Computed values

compound & symmetry & case & functional & remark & volume [Å3/atom] & observed \\
\hline
Ba$_2$HfSe$_4$ & I4/mmm, no. 139 & - & mBEEF & - & 31.3 & - \\
Ba$_2$PCl & R$\bar{3}$m, no. 166 & - & PET-OMat-S (machine-learned potential) & - & 36.4 & volume 35.15 Å³/atom (diffraction) \\
TiMo$_5$ & Cmmm, no. 65 & - & optPBE-vdW & - & 15.9 & - \\
CdZnSi$_2$P$_4$ & I$\bar{4}$, no. 82 & - & DFT-r2SCAN & - & 20.1 & - \\
NbV2In & P4/mmm & - & DFT-HSE06 & - & 16.4 & - \\
RbAgO$_2$ & Pmmm, no. 47 & - & DFT-r2SCAN & - & 17.3 & - \\
Ni$_3$Sb & I4/mmm, no. 139 & - & DFT-PBEsol & - & 12.4 & Ni3Sb (Pmmn): volume 13.02 Å³/atom (diffraction) \\
Ti$_2$W$_2$Co$_2$CuPt & Fmmm, no. 69 & - & vdW-DF3-opt2 & - & 13.6 & - \\
Ba$_4$AgAu$_3$As$_2$P$_2$ & Imm2, no. 44 & - & DFT-PBEsol & doubtful: it relaxed to a cell whose proportions differ from the given one's by over 8% & 25.7 & - \\
Cs$_2$AgCl$_7$ & I4/mmm, no. 139 & +1.6% uniaxial strain along [001] & MACE-MPA-0 (machine-learned potential) & - & 34.6 & - \\
TaGe2 & P6222 & at 15 GPa & DFT-HSE06 & - & 14.8 & TaGe2 (P6222) at ambient pressure: volume 15.79 Å³/atom (diffraction) \\
Zr$_2$AgIn & Cmmm, no. 65 & - & DFT-PBEsol & - & 20.2 & - \\
SrCaAuCu & Amm2, no. 38 & - & PET-OMAD-S (machine-learned potential) & - & 25.7 & - \\
NaTl$_2$AlF$_6$ & Fm$\bar{3}$m, no. 225 & - & SevenNet-l3i5 (machine-learned potential) & - & 15.2 & - \\
MgAs2O6 & C2/m & - & HSE12s+SOC & - & 12.3 & - \\
Y$_3$AlN$_4$ & R3m, no. 160 & - & DFT-PBEsol & - & 16.0 & - \\
YLuV2Se8 & I-4 & +0.75% biaxial strain in the (001) plane & TM & - & 24.5 & - \\
Na$_2$NiZnO$_4$ & P2/m, no. 10 & +1.2% uniaxial strain along [100] & DFT-HSE06 & - & 10.1 & - \\
VPd$_2$ & Immm, no. 71 & - & mBEEF & - & 13.9 & volume 14.18 Å³/atom (diffraction) \\
Cd2Hg3Te5 & R3m & -3% biaxial strain in the (0001) plane & N12 & - & 33.8 & - \\
trigonal elemental selenium & - & -1% biaxial strain in the (10-10) plane & PET-OMat-S+D3(BJ) (machine-learned potential) & - & 25.1 & unstrained Se (P3121): volume 26.10 Å³/atom (diffraction) \\
SrMgPdSi2 & F222 & - & DFT-HSE06 & - & 19.7 & - \\
Zr2S & P63/mmc & +1.5% uniaxial strain along [0001] & OFR2 & - & 20.2 & - \\
Cd$_3$In$_2$GaP$_3$Se$_3$ & Cm, no. 8 & +0.8% biaxial strain in the (010) plane & DFT-r2SCAN & - & 26.3 & - \\
ilmenite TiNiO$_3$ & R$\bar{3}$, no. 148 & - & MACE-MPA-0 (machine-learned potential) & not the ground state & 10.4 & volume 10.11 Å³/atom (diffraction) \\
La$_2$PdCu & P4/mmm, no. 123 & - & optB88-vdW & - & 25.2 & - \\
Mg$_4$ClF$_7$ & Pm, no. 6 & - & DFT-PBEsol & doubtful: two programs disagree under PBEsol & 14.4 & - \\
TaAg$_2$Al$_3$ & P4mm, no. 99 & - & optB88-vdW & - & 17.2 & - \\
Hf3TaAl2C2 & P3m1 & - & DFT-HSE06 & - & 15.9 & - \\
Ag$_2$ZnPbTe$_4$ & I$\bar{4}$2m, no. 121 & at 3 GPa & r2SCAN+SOC & - & 31.0 & - \\
Pb3SnSe2Te2 & R3m & - & DFT-r2SCAN & - & 31.6 & - \\
Au$_2$Nb$_3$ & I4/mmm, no. 139 & at 3 GPa & HSEsol & - & 17.1 & Au2Nb3 (I4/mmm) at ambient pressure: volume 17.34 Å³/atom (diffraction) \\